Computed values

Formula & Space group & Method & Remark & Result & measured \\
\hline
orthorhombic Lu3Ru2Ge3 & #63 & r2SCAN & - & mass per unit volume 10.36 g cm⁻³; energy relative to the most stable decomposition products -4 meV atom⁻¹; cohesive energy per atom 5.48 eV atom⁻¹; electronic density of states at the Fermi level N(EF) 0.33 per eV per atom & - \\
KZnAs & P63/mmc & HSEsol & - & mean atomic volume 25.8 Å3/atom & volume = 26.43 Å³/atom (diffraction) \\
cubic CsRb3NaI3 & #221 & r²SCAN+rVV10 & - & calculated minimum direct band gap 1.48 eV & - \\
Fe2Ni2ZnB4 & Immm & r2SCAN & - & mass per unit volume 7.21 g cm⁻³; cohesive energy per atom 5.20 eV atom⁻¹; electronic density of states at the Fermi level N(EF) 0.267 per eV per atom & - \\
CsCl-type HoAu & - & r2SCAN & - & E_form -0.95 eV atom⁻¹ & - \\
LiTbAl6 & Fm-3m & r2SCAN & 4f moments left out & magnetic moment 0.00 Bohr magnetons per atom & - \\
monoclinic Sr2Cd3I10 & #12 & HSE06+D3 & - & calculated minimum direct band gap 3.49 eV; mass per unit volume 5.22 g cm⁻³; energy relative to the most stable decomposition products 31 meV atom⁻¹ & - \\
tetragonal C8H20NCl5 & #111 & r²SCAN+D4 & - & E_form -0.23 eV atom⁻¹ & - \\